Simulation summary

crystal & symmetry & system & method & volume [Å³ per atom] & measured \\
\hline
AlBNAs & P3m1 & - & DFT-LDA & 13 & - \\
GaAlNAs & No. 8 & Cm order with 58% unlike pairs & PET-OMat-S (machine-learned potential) & 16 & - \\
portlandite (CaH$_{2}$O$_{2}$) & - & -0.75% biaxial strain in the (0001) plane & PET-OMat-S+D3(BJ) (machine-learned potential) & 10 & unstrained CaH2O2 (P-3m1): volume 10.96 Å³/atom (diffraction) \\
bcc cobalt & - & - & SevenNet-0 (machine-learned potential) & 11 & Co (Fm-3m): volume 11.13 Å³/atom (diffraction) \\
Hf$_{3}$Fe$_{2}$Si$_{3}$ & No. 63 & - & DFT (PBE) & 15 & - \\
KYS$_{2}$ & No. 166 & - & RPBE & 27 & volume 25.54 Å³/atom (293 K, diffraction) \\
Cu$_{2}$AlN$_{2}$I & No. 119 & - & SevenNet-l3i5 (machine-learned potential) & 14 & - \\
Ga2AlPAs2 & P3m1 & - & DFT (PBEsol) & 22 & - \\
W3MoSe8 & Pmm2 & +1.2% uniaxial strain along [010] & PET-OMat-S+D3(BJ) (machine-learned potential) & 20 & - \\
TiMoN$_{2}$ & No. 9 & - & MACE-MPA-0 (machine-learned potential) & 10 & - \\
AlB$_{3}$N$_{4}$ & No. 160 & at 4.5 GPa & PBE+D3 & 7 & - \\
CdZn$_{3}$S$_{2}$Te$_{2}$ & No. 115 & - & Stillinger-Weber (force field) & 25 & - \\